First-principles data

Experimentally, NbPd3 (I4/mmm) at ambient pressure has a = 3.87, c = 7.96 Å (diffraction). DFT-r2SCAN gives D022 NbPd3 (I4/mmm, tetragonal) (at 8 GPa) an a-axis length of 3.862 Å, a unit cell dimension c of 7.937 Å, a ρ of 11.56 g cm⁻³, a mean nearest-neighbor separation of 2.731 Å, a min. Pd–1NN distance of 2.731 Å and a maximum first-shell Pd–neighbour separation r_max of 2.769 Å.
DFT-r2SCAN gives ordered MnSe0.5Te0.5 (Pmmn, orthorhombic) (+2% biaxial strain in the (001) plane) (remark: not the ground state) an a-axis length of 4.073 Å, a lattice parameter b of 5.821 Å, a unit cell dimension c of 7.931 Å, a ρ of 5.588 g cm⁻³, a mean nearest-neighbor separation of 2.784 Å and a min. Mn–1NN distance of 2.727 Å.
DFT-HSE06 gives AlIn5P6 (Pm, monoclinic) (+2.25% biaxial strain in the (010) plane) an a-axis length of 7.294 Å, a lattice parameter b of 4.063 Å, a unit cell dimension c of 10.32 Å, a ρ of 4.274 g cm⁻³, a mean nearest-neighbor separation of 2.513 Å and a min. In–1NN distance of 2.545 Å.
In the lab, BF2 (P21/c) shows a = 4.826 Å (single crystal, single-crystal X-ray diffraction, on the paper's own axes) and a density of 1.92 g/cm³ (monoclinic, calculated from crystal structure). HSE06+D3 gives BF2 (P2_1/c, monoclinic) an a-axis length of 4.769 Å, a lattice parameter b of 6.545 Å, a unit cell dimension c of 6.355 Å, a ρ of 1.979 g cm⁻³, a mean nearest-neighbor separation of 1.322 Å and a β angle of the conventional unit cell of 124.3 degrees.
As measured, GeNi (Pnma) has a = 5.4, b = 3.45, c = 5.85 Å (powder, X-ray diffraction, on the paper's own axes). DFT-r2SCAN predicts that orthorhombic GeNi has an a-axis length of 5.293 Å, a lattice parameter b of 3.458 Å, a unit cell dimension c of 5.808 Å, a ρ of 8.207 g cm⁻³, a mean nearest-neighbor separation of 2.324 Å and a min. Ni–1NN distance of 2.324 Å.
DFT-r2SCAN predicts that ordered Ta0.5Nb0.5W3 (P4/mmm, tetragonal) (+3% biaxial strain in the (001) plane) has an a-axis length of 4.663 Å, a unit cell dimension c of 6.254 Å, a ρ of 16.82 g cm⁻³, a mean nearest-neighbor separation of 2.807 Å, a min. W–1NN distance of 2.806 Å and a maximum first-shell W–neighbour separation r_max of 2.808 Å.
DFT-r2SCAN gives PbGa2 (I4/mmm) (remark: doubtful: the k-mesh, or the interpolation on it, may be too coarse) an a-axis length of 3.500 Å and a unit cell dimension c of 11.22 Å.
DFT-r2SCAN gives Lu6O3N2 (C2/m) (+0.75% biaxial strain in the (100) plane) an a-axis length of 5.755 Å, a lattice parameter b of 10.06 Å, a unit cell dimension c of 5.809 Å, a ρ of 11.81 g cm⁻³, a mean nearest-neighbor separation of 2.309 Å and a min. Lu–1NN distance of 2.293 Å.